Computed values

[PET-OMAD-S (machine-learned potential)] KRhS₂ (space group #164): shear modulus (VRH average) = 35.77 GPa, Hill-averaged Young's modulus = 91.70 GPa, C11 = 134.1 GPa, C12 = 51.94 GPa, C13 = 38.67 GPa, C33 = 109.7 GPa
[r2SCAN+D4] InS (indium(II) sulfide) (space group #166): volume per atom = 26.7 Å3/atom; vs experimental value: InS (Pnnm): volume 23.29 Å³/atom (diffraction)
[LDA] CoPt2Si6 (space group P-3m1): calculated band gap E_g = 0.00 eV
[PBEsol] RbLiCaTe₂ (space group #119): formation energy = -1.18 eV/atom
[PBEsol] Sc₂AgAl (space group #63): density of electronic states g(E) within roughly 0.2 eV on either side of the Fermi level = 0.740 states/eV per atom
[PET-OMat-S (machine-learned potential)] BaPt2Cu3 (space group P6/mmm): frequency of the lowest Γ-point optical mode (negative values denote imaginary frequencies) = 60.08 cm-1
[MACE-MPA-0 (machine-learned potential)] tetragonal VIr: volume per atom = 13.8 Å3/atom; vs experimental value: volume 14.00 Å³/atom (diffraction)
[HSE06] CuAsTe (space group #164): volume per atom = 25.2 Å3/atom
[r²SCAN] Ta₂O₅ (ditantalum pentoxide) (space group #65), shear strain of +1.5% between the [001] and [100] directions: frequency of the lowest Γ-point optical mode (negative values denote imaginary frequencies) = -32.84 cm-1, direction-averaged optical dielectric constant = 4.886, orientationally averaged refractive index in the long-wavelength limit = 2.211; vs experimental value: unstrained Ta2O5 (phase not stated): electronic permittivity 4.84 (refractive index squared), refractive index 2.28 (at 400 nm)
[LMBJ] Hg₂SiS₄ (space group #82): electron effective mass = 0.32 m_0
[PBEsol] ZrF₄ (zirconium(IV) fluoride) (space group #43) (remark: without LO-TO splitting): ω_max(Γ) = 657 cm-1
[AM05] Sr₂NiCuP₂ (space group #187): formation energy = -0.83 eV/atom